Simulation summary

With rev-vdW-DF2, we obtain for PdAs2Te2 (space group R-3m) a cell volume per atom of 23.5 Å3/atom.
In the lab, SnSb2Te4 (R-3m) shows a volume of 31.94 Å³/atom (diffraction). With r2SCAN+rVV10, we obtain for SnSb2Te4 (space group R-3m, rhombohedral) a cell volume per atom of 32.5 Å3/atom.
With r2SCAN meta-GGA, we obtain for AgPbZn2O4 (space group I-42m) a cell volume per atom of 14.6 Å3/atom.
With r2SCAN meta-GGA, we obtain for La2Ta3O8S2 (space group Pnnm, orthorhombic) a cell volume per atom of 14.9 Å3/atom.
With r2SCAN meta-GGA, we obtain for Zn(OH)2·H2O (space group P1) a cell volume per atom of 9.6 Å3/atom.
Calculations on Be3B2 (space group R-3c, rhombohedral) with r2SCAN meta-GGA yield a cell volume per atom of 7.7 Å3/atom.
With r2SCAN+rVV10, we obtain for InSnSe3 (space group R-3, rhombohedral) a cell volume per atom of 27.2 Å3/atom.
Calculations on MgAlZr6N8 (space group P3m1) with DFT (PBEsol) yield a cell volume per atom of 11.6 Å3/atom.
When FeAlO3 (Pna21) is measured, the volume is 9.85 Å³/atom (298 K, diffraction). Calculations on FeAlO3 (space group R3c) with r2SCAN+U yield a cell volume per atom of 9.3 Å3/atom.
With r2SCAN meta-GGA, we obtain for SrCa3Si8 (space group P-3m1, trigonal) a cell volume per atom of 21.9 Å3/atom.
With r2SCAN+D4, we obtain for Lu2GeI2 (space group R-3m, rhombohedral) a cell volume per atom of 31.2 Å3/atom.
Calculations on Ge2Si2BrCl (space group P-3m1, trigonal) with rev-vdW-DF2 yield a cell volume per atom of 25.5 Å3/atom.
Calculations on CsInWO4BrCl (space group P-1) with HSE06 hybrid DFT yield a cell volume per atom of 24.5 Å3/atom.
With r2SCAN+U+rVV10, we obtain for AlMoF6 (space group R32, rhombohedral) a cell volume per atom of 11.8 Å3/atom.
Experimentally, Zr3Hg (Pm-3n) has a volume of 21.48 Å³/atom (diffraction). Calculations on Zr3Hg (space group Pm-3n) with r2SCAN meta-GGA yield a cell volume per atom of 21.8 Å3/atom.
Calculations on HgCd3As2I3 (space group Pa-3, cubic) with HSE06 hybrid DFT yield a cell volume per atom of 31.8 Å3/atom.